DFT results

compound  space group  case  observed  functional  result
rhombohedral K$_{2}$PbBe$_{2}$F$_{8}$  R$\bar{3}$m  -  volume 13.55 Å³/atom (diffraction)  DFT (PBE)  average volume per atom 14.2 Å³/atom
Bi2MnGaO6  Pc  -  -  r²SCAN+U+rVV10  ΔH$_{f}$ -1.70 eV per atom
LiCo$_{2}$O$_{4}$ spinel  -  -  -  DFT (r2SCAN)  maximum on-site magnetic moment 0.37 μ_B; magnetization 0.19 T; absolute spin polarisation at the Fermi level 100 %
hexagonal Ti$_{2}$VB$_{6}$  P6/mmm  -  -  DFT (PBE)  ΔH$_{f}$ -0.96 eV per atom
tetragonal TbIrAl$_{4}$Si$_{2}$  P4/mmm  spin-restricted  -  DFT (PBE)  ΔH$_{f}$ -0.56 eV per atom
CsFe2OCl5  P4/mmm  element: Fe  -  r²SCAN+U+V (U and V by linear response)  maximum local magnetic moment (r2SCAN+U+V) 3.62 μ_B
orthorhombic HgIBr  Pmn2$_{1}$  -  HgIBr (alloy, Cmc21): band gap 2.7 eV (approximate absorption edge from UV-vis diffuse reflectance)  r²SCAN+D4  computed E$_{g}$ 1.65 eV
orthorhombic RbCH$_{4}$(HF$_{2}$)  Imm2  -  -  r²SCAN+D3  mass per unit volume 2.27 g/cm^3; energy above the lowest-energy combination of other phases 38 meV per atom